Calculated properties

According to SevenNet-0 (machine-learned potential), Bi2LaMgNi2 [P-3m1] (remark: doubtful: it relaxed to a cell whose proportions differ from the given one's by over 8%) has a bulk elastic modulus of 65 GPa.
According to r2SCAN meta-GGA, Li2LaBiSe2S2 [P2/m] has an average ε_∞ of 7.202 and a zero-frequency electronic refractive index (directional average) of 2.684.
At the DFT-LDA level, Cs2AgBiBr6 [Fm-3m] (at 2 GPa) shows an electron band mass of 0.26 m0.
At the PET-OMAD-S (machine-learned potential) level, YHfZn4 [P4/mmm] shows an elastic stiffness coefficient c44 of 59.19 GPa, a polycrystalline Poisson's ratio ν (Hill average) of 0.300, a longitudinal wave velocity of the polycrystalline aggregate of 4.036 km/s, a polycrystalline shear wave velocity of 2.158 km/s and a Debye temperature (elastic) of 277.5 K.
At the r2SCAN meta-GGA level, Pb3Ge2Sn [Imm2] shows an atomic volume of 34 Å³ per atom.
At the WC level, B2 CuZn shows an atomic volume of 12 Å³ per atom. As measured, it has a volume of 12.77 Å³/atom (diffraction).
At the PET-MAD-S 1.6 (machine-learned potential) level, ScAg2Ga2 [I4/mmm] shows a wavenumber of the lowest-lying optical phonon at the Brillouin zone centre (negative if imaginary) of 81.58 cm^-1.
At the MACE-MPA-0 (machine-learned potential) level, Co2Ta3W [Fmm2] (+0.75% biaxial strain in the (001) plane) shows an atomic volume of 15 Å³ per atom.